Calculated properties

r2SCAN run on InSnIBr2 (C2/m) finished: ΔHf = -0.82 eV per atom
r2SCAN run on tetragonal CaN₂ (calcium diazenide) (I4/mmm), on the lattice of SrN2 finished: bulk resistivity × MFP, basal plane = 16.11 10⁻¹⁶ Ω m², ρ0 × λ (∥ c) = 7.704 10⁻¹⁶ Ω m²
r2SCAN run on tetragonal Cr₆AlSi (P4/mmm) (remark: doubtful) finished: average DOS within approximately ±0.2 eV of the Fermi level = 0.471 states/eV per atom, spin polarisation near the Fermi level = -98.61 %, largest local magnetic moment (spin contribution) = 2.442 Bohr magnetons
LDA run on CdBe2S2Se (Imm2), +0.8% uniaxial strain along [100] finished: calculated energy gap = 1.79 eV
r2SCAN run on orthorhombic Y₄Bi₃Sb (Cmmm) finished: lowest optical-branch frequency at the BZ center (negative for an imaginary mode) = 54.28 cm⁻¹
HISS run on orthorhombic Mo₂Rh (Cmme) finished: V/N = 14.8 Å3/atom
PBEsol run on orthorhombic FeAlGa (Fdd2) finished: V/N = 12.5 Å3/atom
PBEsol run on Cu2CdZnO4 (I-42m) (remark: without LO-TO splitting) finished: highest optical phonon frequency at Γ = 554 cm⁻¹
PBEsol run on rhombohedral GdGaO₃ (gadolinium orthogallate) (R3̄c), on the lattice of GdAlO3 (remark: without LO-TO splitting) finished: highest optical phonon frequency at Γ = 812 cm⁻¹
PET-OMAD-S (machine-learned potential) run on cubic MgSc₃N (Pm3̄m) finished: polycrystalline P-wave velocity = 7.328 km s⁻¹, vt (polycrystal) = 4.313 km s⁻¹, Debye temperature derived from elastic moduli = 546.1 K
PET-OMat-S (machine-learned potential) run on orthorhombic TaAu₃ (Pmmn) finished: lowest optical-branch frequency at the BZ center (negative for an imaginary mode) = 56.78 cm⁻¹
r2SCAN run on tetragonal BaSnN₂ (I4̄2d) finished: average electron effective mass = 0.32 m_e
r2SCAN+D3(BJ) run on orthorhombic BaPtO₃ (barium platinate) (Cmcm) finished: calculated minimum direct energy gap = 1.059 eV
PBEsol run on B3 beryllium sulfide finished: V/N = 14.2 Å3/atom
SOGGA run on rhombohedral AgHg₂Ga (R3m) finished: average DOS within approximately ±0.2 eV of the Fermi level = 0.285 states/eV per atom, mean Fermi speed = 9.359 10⁵ m/s
HSE06 run on rhombohedral Hf₂AuC (R3m), on the lattice of Nb2AuC finished: average DOS within approximately ±0.2 eV of the Fermi level = 0.735 states/eV per atom, mean Fermi speed = 3.456 10⁵ m/s
OFR2 run on trigonal In₂Ga₂Sb₃As (P3m1) finished: average DOS within approximately ±0.2 eV of the Fermi level = 0.068 states/eV per atom
r2SCAN run on LiBeN (P21/c) finished: ΔHf = -1.05 eV per atom
PBEsol run on rhombohedral CaAl₂B₂O₇ (R32) finished: ΔHf = -2.91 eV per atom
HISS+SOC run on Zr3ZnN (Pm-3m), on the lattice of Ti3ZnN finished: average DOS within approximately ±0.2 eV of the Fermi level = 0.260 states/eV per atom
vdW-DF3-opt1 run on tetragonal HfTiNbCu (P4mm) finished: average DOS within approximately ±0.2 eV of the Fermi level = 1.113 states/eV per atom, mean Fermi speed = 3.303 10⁵ m/s
optB88-vdW run on Zn2BC2 (I4/mmm) finished: V/N = 10.9 Å3/atom
r2SCAN run on Cd2Mg2STe3 (P3m1) (remark: without LO-TO splitting) finished: highest optical phonon frequency at Γ = 295 cm⁻¹
r2SCAN run on monoclinic BaLuPd₂P₂ (C2/m) finished: length of lattice vector a = 7.221 Å, cell parameter along the b axis = 4.169 Å, c-axis lattice parameter = 8.365 Å, density = 7.742 g/cm3, nearest-neighbor distance averaged over all atoms = 2.670 Å, average nearest-neighbor distance around Lu (CN = 12) = 2.994 Å
r2SCAN run on cubic MgY₃N (Pm3̄m), +1.5% biaxial strain in the (001) plane (remark: doubtful: the average over energy may be far from the value at the Fermi level itself, and can even change the other way) finished: average DOS within approximately ±0.2 eV of the Fermi level = 0.927 states/eV per atom
HSE06 run on tetragonal RaAuSeF (P4/nmm), -0.5% biaxial strain in the (110) plane finished: perpendicular strain ε⊥ along the (110) normal = 0.649 %
AM05 run on SrN6 (Fddd), at 7.5 GPa (remark: without LO-TO splitting) finished: highest optical phonon frequency at Γ = 2200 cm⁻¹
r2SCAN run on MgSb2O6 (P-31m) finished: V/N = 11.7 Å3/atom [observed: MgSb2O6 (P42/mnm): volume 10.97 Å³/atom (diffraction)]
SevenNet-0 (machine-learned potential) run on rhombohedral Ti₂Pt₂GeSi (R3m) finished: lowest optical-branch frequency at the BZ center (negative for an imaginary mode) = 42.95 cm⁻¹
r2SCAN run on orthorhombic V₆CrMo₃ (Amm2) finished: V/N = 13.7 Å3/atom
PBEsol run on tetragonal PtAu (P4/mmm), 3 + 3 superlattice finished: resistivity ρ at 300 K = 16.1 μΩ·cm [observed: Au0.5Pt0.5 (alloy): resistivity 43.5 μΩ cm (quenched single-phase solid solution, approximate maximum near 50% Au)]
DD-RSH-CAM run on rhombohedral ordered ZnS₀.₅Se₀.₅ (R3m), +2% biaxial strain in the (0001) plane finished: calculated minimum direct energy gap = 3.020 eV